Task: estimate the HSE06 result for a (010) film of Cu2SnS3 (about 11 Å thick (on the ordered crystal's own axes), with Te for the outermost S) (remark: doubtful).
Answer: calculated bandgap 0.35 eV

Measurements on InSe (P-6m2) find an optical gap of 1.9 eV (film, 2 layers, 300 K, photoluminescence).
Task: estimate the HSE06@PBE result for a 2D sheet of ε-InSe (P-6m2, #187) (1 layer thick).
Answer: calculated bandgap 2.30 eV

Q: What does PBEsol give for Sc3Ti3Zn7 (R3m, #160)?
A: The calculated bandgap is 0.00 eV.

Task: estimate the LDA result for SrMgAg (Pnma, #62).
Answer: calculated bandgap 0.00 eV